Simulation summary

ordered Mg0.25Zn0.75O [P3m1], +1.2% biaxial strain in the (11-20) plane by optB88-vdW -> calculated Eg 1.32 eV [experimental value: Mg0.25Zn0.75O (alloy, P63mc): band gap = 3.83 eV (film, optical absorption)]
AuCo4Al5 [Cm] by PET-OMat-S (machine-learned potential) (remark: without LO-TO splitting) -> highest optical phonon frequency at Γ 374 cm⁻¹
Bi2WO6 [Cmce], +1% uniaxial strain along [001] by PBEsol -> longest O–X distance (X = first-shell neighbor) 2.364 Å, strain averaged over the two transverse directions -0.400 %
rock-salt GeSe [Fm-3m] by PET-OMAD-S (machine-learned potential) (remark: doubtful: it includes the strain energy of another functional's geometry) -> enthalpy of formation -0.24 eV atom⁻¹ [experimental value: GeSe (Pnma): formation enthalpy = -50.3 kJ/mol (298.15 K, fluorine combustion calorimetry)]